Computed values

compound & symmetry & system & theory & remark & result & expt. \\
\hline
LuNi2B2C & I4/mmm & (100) surface, 3.5 Å film & DFT (r2SCAN) & doubtful: it includes the strain energy of another functional's geometry & specific surface energy 2.36 J m⁻² & - \\
Ti2GeSi3 & C2 & - & DFT (PBE) & - & cell length a 4.872 Å; cell parameter along the b axis 8.371 Å; lattice parameter c 4.952 Å; volumetric mass density 4.768 g/cm3; average distance from each atom to its closest neighbor 2.568 Å; mean Ti–neighbor distance (10 nearest neighbors) 2.712 Å & - \\
Sb2SeTe2 & No. 160 & atomically thin sheet, 1-layer slab & PBE+D3(BJ) & - & direction-averaged hole mass mh (harmonic mean) 0.306 mₑ & - \\
Pb2SSe & No. 99 & (110) facet, film 15.3 angstroms in thickness & DFT (LDA) & doubtful: it includes the strain energy of another functional's geometry & specific surface energy 0.41 J m⁻² & - \\
Lu2Si2O7 & C2/m & (110) surface, 16.0 Å film & BLYP & - & electron affinity (EA) 2.10 eV & - \\
C54 TiSi2 & No. 70 & substitutional Mn on the Ti site, site fraction 1/12 & DFT (r2SCAN) & doubtful: it includes the strain energy of another functional's geometry & substitution energy E_sub 1.60 eV & - \\
Pd4TeSeS6 & P1 & - & PET-MAD-S 1.6 (machine-learned potential) & - & formation enthalpy -0.34 eV/atom & - \\
Ba2PCl & No. 166 & (11-20) facet, film 6.9 angstroms in thickness & HSE06@PBE & - & calculated Eg 1.23 eV & - \\
Si3Ge & No. 115 & - & DFT (r2SCAN) & - & Hill shear modulus 66.79 GPa; Young's modulus (Voigt–Reuss–Hill average) 161.1 GPa; alloy formation energy referenced to the Fd-3m phases of silicon and germanium 8.886 meV per atom; Hill-averaged Poisson ratio 0.206; longitudinal sound speed in the polycrystalline material 7.569 km s⁻¹; polycrystalline transverse sound velocity 4.606 km s⁻¹ & - \\
Fe & No. 225 & (111) facet, film 7.9 angstroms in thickness & DFT (r2SCAN) & doubtful & electronic density of states near the Fermi level (within about 0.2 eV) 2.216 states/eV per atom & - \\
perovskite CsCdF3 & - & substitutional O on the F site, doped with 4.17% oxygen & DFT (PBEsol) & - & cell length a 4.468 Å; average bond length at the dopant site (2 nearest neighbors) 2.209 Å; volume change per atom 0.047 % & - \\
TiWCN & No. 156 & (11-20) facet, film 7.2 angstroms in thickness & PET-MAD-S 1.6 (machine-learned potential) & - & specific surface energy 3.41 J m⁻² & - \\
TiPdSi2 & No. 11 & - & DFT (r2SCAN) & - & cell length a 4.876 Å; cell parameter along the b axis 3.539 Å; lattice parameter c 6.954 Å; volumetric mass density 5.835 g/cm3; average distance from each atom to its closest neighbor 2.426 Å; lattice angle β of the conventional cell 93.53 degrees & - \\
ZrTiO4 & No. 12 & (110) facet, film 10.9 angstroms in thickness & DFT (PBEsol) & - & average distance from each atom to its closest neighbor 1.899 Å; slab thickness between the outermost nuclei 9.646 Å; min. internuclear distance 1.775 Å & - \\
Si2GeSn & P3m1 & neutral Sn-on-Ge antisite, 36-atom cell, from the pure elements & MACE-MPA-0 (machine-learned potential) & - & E_f 0.13 eV & - \\
MnP-type PtSi & - & - & MACE-MPA-0 (machine-learned potential) & - & volume per atom 15.2 A^3/atom & volume 14.95 Å³/atom (diffraction) \\
In5GaAs6 & No. 8 & (010) facet, film 19.5 angstroms in thickness & DFT (LDA) & - & VBM depth below vacuum 4.94 eV & - \\
Co3NiGe2 & No. 6 & - & DFT (r2SCAN) & - & calculated Eg 0.00 eV & - \\
HfTiN & No. 65 & (010) facet, film 3.7 angstroms in thickness & DFT (PBEsol) & - & specific surface energy 2.72 J m⁻² & - \\
SiP2 & Pbam & neutral Si interstitial, 48-atom cell, P-rich & PBE+D3 & doubtful: it includes the strain energy of another functional's geometry & E_f 2.89 eV & - \\
HgCd2S2Se & No. 156 & substitutional Cu on the Cd site (next to 4 S), site fraction 1/8 & DFT (PBE) & doubtful: the moment doesn't fit the electron count, so bands are partly filled on this k-mesh & net μ_spin per cell 0.552 μB; largest on-site spin moment 0.189 μB & - \\
BiSbSTe2 & - & sheet & DFT (PBE) & doubtful & direction-averaged hole mass mh (harmonic mean) 0.465 mₑ & - \\
orthorhombic SiSe2 & Ibam & Al substituting for Si, under +1% of biaxial strain in the (100) plane, 8.33% Al & PBEsol+D3 & doubtful: the moment doesn't fit the electron count, so bands are partly filled on this k-mesh & net μ_spin per cell 0.602 μB; largest on-site spin moment 0.077 μB & - \\
SnO2 & No. 152 & (0001) facet, film 10.4 angstroms in thickness & PBE0@PBE & - & calculated direct band gap 4.076 eV & SnO2 (P42/mnm): band gap 3.7 eV (n-type) \\
W3Au5 & No. 229 & - & DFT (r2SCAN) & doubtful: the cell is unstable against strain in DFT & elastic constant C11 191.7 GPa; elastic constant C12 241.3 GPa; elastic constant C44 100.4 GPa & - \\
HfO2 & - & (100) thin film, with a thickness of about 8 Å & DFT (r2SCAN) & - & calculated Eg 4.55 eV & - \\
Ir2P & No. 225 & (111) facet, film 12.9 angstroms in thickness & r2SCAN+rVV10 & - & E_vac − EF 5.09 eV & - \\
ZrGeTe4 & No. 36 & (110) facet, film 7.7 angstroms in thickness & DFT (r2SCAN) & - & VBM depth below vacuum 4.90 eV & - \\
Si3N4 & - & (0001) thin film, with a thickness of about 7 Å & DFT (PBEsol) & - & VBM depth below vacuum 5.81 eV & - \\
Hf3ZnN & No. 63 & neutral missing Hf atom (14-fold site), 30-atom cell, chemical potentials of the pure elements & PET-MAD-S 1.6 (machine-learned potential) & - & E_f 3.18 eV & - \\
Sc4In2AlN7 & R3m & - & DFT (PBE) & - & cell length a 3.203 Å; lattice parameter c 54.52 Å & - \\
LaAg2 & No. 74 & (110) facet, film 4.0 angstroms in thickness & DFT (PBEsol) & - & electronic density of states near the Fermi level (within about 0.2 eV) 0.814 states/eV per atom & - \\